First-principles data

Calculations on cubic WS3 [Pm-3m] with DFT-PBEsol yield an elastic tensor component C44 of 23.59 GPa, a ν_VRH of 0.314, a longitudinal wave speed cL in a polycrystal of 5.913 km s⁻¹, a polycrystalline transverse sound velocity of 3.077 km s⁻¹ and a Debye temperature from elastic constants of 350.9 K. With r2SCAN+rVV10, we obtain for trigonal VWS2Te2 [P3m1] a total DOS at the Fermi energy of 0.187 states/eV per atom, a spin polarization near EF of -50.27 % and a maximum site-projected spin moment of 0.831 μ_B. Calculations on defect chalcopyrite ZnGa2S4 [I-4] with DFT-PBE yield a lattice constant a of 5.378 Å, a c lattice constant of 10.55 Å, a density of 3.624 g/cc and a mean nearest-neighbor separation of 2.331 Å. As measured, it has a = 5.274, c = 10.44 Å (thiogallate) and a density of 3.8 g/cm³ (defect chalcopyrite, structure assignment uncertain). Calculations on monoclinic MoW2Ta [P2/m] (under uniaxial strain of +1% in the [010] direction) with DFT-PBE yield a V/N of 16 Å³ per atom. Calculations on Li3Al2 [R-3m] (+3% biaxial strain in the (0001) plane) with RPBE yield a N(E) within ~0.2 eV of EF of 0.212 states/eV per atom, an E_strain of 10.09 meV atom⁻¹ and a ⟨σ∥⟩ (tension positive) of 3.184 GPa. With DFT (r2SCAN), we obtain for orthorhombic Nb2TaZrHfN5 [Imm2] a V/N of 11 Å³ per atom. With DFT-PBEsol, we obtain for rutile TiO2 (-2% (001) biaxial strain) a static relative permittivity of 230. Experiment gives unstrained TiO2 (rutile, P42/mnm) a static permittivity of 114. With r2SCAN+rVV10, we obtain for monoclinic Ru3PtGeSi3 [Pm] an E_f of -0.6 eV atom⁻¹. With DFT-PBE, we obtain for tetragonal Mo2YKO6 [P4/mmm] a V/N of 12 Å³ per atom. Calculations on L10 FePt (at 3 GPa) with MEAM (force field) yield a V/N of 13 Å³ per atom. Experiment gives FePt (P4/mmm) at ambient pressure a volume of 13.70 Å³/atom (diffraction). With AM05, we obtain for Ca3PCl3 perovskite a conduction-band effective mass of 0.42 m_e. Calculations on cubic KCs [Pm-3m] (under biaxial strain of -3% in the (001) plane, other dimensions fixed) with DFT-PBEsol yield a wavenumber of the lowest-lying optical phonon at the Brillouin zone centre (negative if imaginary) of 58.20 cm^-1. With DFT (LDA), we obtain for B1 InN (-2.25% (001) biaxial strain) a V/N of 12 Å³ per atom. Experiment gives unstrained InN (P63mc) a volume of 15.39 Å³/atom (diffraction). Calculations on cubic NaPF6 [Fm-3m] with MACE-MPA-0 (machine-learned potential) yield a V/N of 15 Å³ per atom. When it is measured, the volume is 13.79 Å³/atom (diffraction). With PBE+D3(BJ), we obtain for monoclinic NbBiP2I2 [P2/m] a density of 6.243 g/cc, a mean nearest-neighbor separation of 2.636 Å, a lattice constant a of 6.176 Å, a b-axis length of 3.780 Å, a c lattice constant of 7.121 Å and a lattice parameter β (conventional cell) of 98.83 deg. Calculations on Li6S2HCl [C2] with DFT-PBEsol yield a density of 1.414 g/cc, a lattice constant a of 6.646 Å, a b-axis length of 5.756 Å, a c lattice constant of 8.861 Å, a lattice parameter β (conventional cell) of 99.75 deg and a Cl-site bond length averaged over the 10 nearest neighbours of 3.094 Å. Calculations on TiTaNbCo9 [Amm2] (-2% uniaxial strain along [100]) with DFT-PBE (remark: doubtful: the cells may be in different spin or electronic states, so their differences needn't come from the stated change) yield a V/N of 12 Å³ per atom. With DFT (LDA), we obtain for Sn4C3Ge [P3m1] (remark: doubtful: it includes the strain energy of another functional's geometry) an E_f of 0.8 eV atom⁻¹. Calculations on rhombohedral SnTiBiLiO6 [R3] (uniaxially strained by +2.25% along [11-20], zero transverse strain) with HSEsol yield a calculated VBM–CBM gap of 3.4 eV. Calculations on Fe2PtNi [P2/m] with MACE-MPA-0 (machine-learned potential) yield a V/N of 13 Å³ per atom. With DFT-PBEsol, we obtain for monoclinic GaScY6N8 [P2/m] (-1.2% (001) biaxial strain) a calculated direct band gap of 0.238 eV. Calculations on IrNi2Si6 [Immm] with PET-OMat-S (machine-learned potential) yield a wavenumber of the lowest-lying optical phonon at the Brillouin zone centre (negative if imaginary) of 101.0 cm^-1. With SevenNet-l3i5 (machine-learned potential), we obtain for Nb3S4 [P63/m] an E_f of -1.1 eV atom⁻¹. Calculations on wurtzite LiBr [P63mc] (under uniaxial strain of -1.5% in the [1-100] direction) with B3PW91 yield a calculated VBM–CBM gap of 6.6 eV. As measured, unstrained LiBr (NaCl structure, Fm-3m) has a band gap of 7.95 eV.